Calculated properties

cubic CrPdRbF₆ (space group F-43m) was studied in HSE06, where its calculated Eg equals 3.50 eV.

monoclinic Al₂BeSiP₄ (space group Pc) (start: r²SCAN) was studied in GW (G₀W₀@r2SCAN), where its calculated Eg equals 2.41 eV.

MnRuAl2 (space group Fm-3m) was studied in r²SCAN, where its calculated Eg equals 0.00 eV.

rhombohedral ScAgS₂ (space group R-3m) was studied in r²SCAN, where its calculated Eg equals 1.69 eV.

tetragonal Al₂ScGd (space group P4/mmm) was studied in r²SCAN, where its calculated Eg equals 0.00 eV.

orthorhombic silver(I) sulfide (Ag₂S) (space group Cmcm) was studied in HSE06, where its calculated Eg equals 1.68 eV. When Ag2S (P21/c) is measured, the band gap is 0.92 eV.

Within r²SCAN, pentlandite FeCo₈S₈ is found to have a calculated Eg of 0.00 eV.

Within HSE06, orthorhombic Y₂Cs₃Sb₃ (space group Pmmn) is found to have a calculated Eg of 1.20 eV.

monoclinic Mo₂NbO₆ (space group Pc) was studied in r2SCAN+U, where its calculated Eg equals 1.00 eV.

hexagonal CrMn₂Se₃ (space group P6₃/mcm) was studied in HSE06, where its calculated Eg equals 0.51 eV.

Within PBE, monoclinic sodium niobium oxide (NaNbO₃) (space group P2/m) is found to have a calculated Eg of 1.72 eV. In experiments on NaNbO3 (Pbcm), the band gap is 3.78 eV (295 K, spectroscopic ellipsometry).

monoclinic TiTe₂O₆ (space group P2₁) was studied in HSE06, where its calculated Eg equals 4.12 eV.

rhombohedral AlAuO₂ (space group R-3m) was studied in HSE06, where its calculated Eg equals 1.75 eV.

rhombohedral Au₃KCs₂P₂ (space group R-3m) was studied in HSEsol, where its calculated Eg equals 1.77 eV.

Within r2SCAN+rVV10, tetragonal Ag₂BaNaTe₄ (space group P4mm) is found to have a calculated Eg of 0.00 eV.

wolframite-type iron(II) tungstate was studied in PBE, where its calculated Eg equals 0.07 eV.

Within DD-r2SCANH with spin-orbit coupling, CsTlPdF6 (space group F-43m) is found to have a calculated Eg of 5.47 eV.

rhombohedral CuBaRbC₄ (space group R3m) was studied in HSE06, where its calculated Eg equals 3.79 eV.

Within HSE06, rhombohedral palladium(IV) fluoride (PdF₄) (space group R3) is found to have a calculated Eg of 2.96 eV.

Within HSE06, Sb2O3 (space group Iba2) is found to have a calculated Eg of 3.08 eV. In experiments on Sb2O3 (senarmontite, Fd-3m), the band gap is 4.2 eV.

tetragonal ThBiTe (space group I4/mmm) was studied in PBE, where its calculated Eg equals 0.00 eV.

Within PBE, orthorhombic OsWB (space group Pnma) is found to have a calculated Eg of 0.00 eV.

trigonal Sc₂CdTl₂Te₅ (space group P3m1) was studied in HSE06, where its calculated Eg equals 0.93 eV.

orthorhombic InTh (space group Cmcm) was studied in PBEsol, where its calculated Eg equals 0.00 eV.

hexagonal Mg₄BaGeAs₂ (space group P6₃/mmc) was studied in r2SCAN+rVV10, where its calculated Eg equals 0.82 eV.

CsRaBiThO6 (space group F-43m) was studied in HSE06 with spin-orbit coupling, where its calculated Eg equals 2.80 eV.

Within HSE06, zircon-type tantalum orthoborate is found to have a calculated Eg of 5.25 eV.

Within an optimally tuned hybrid, Na2(N3)F (space group C2/m) is found to have a calculated Eg of 8.12 eV.

trigonal MnCdSe₂ (space group P3m1) was studied in r²SCAN, where its calculated Eg equals 1.53 eV.

tetragonal ordered K₁.₂₅Na₀.₇₅O (space group P-42m) was studied in HSE06, where its calculated Eg equals 3.18 eV.

Within r2SCAN+rVV10, hexagonal GaCoLuH₂ (space group P-6m2) is found to have a calculated Eg of 0.00 eV.

Within r²SCAN, hexagonal CuSrN (space group P-6m2) is found to have a calculated Eg of 0.00 eV.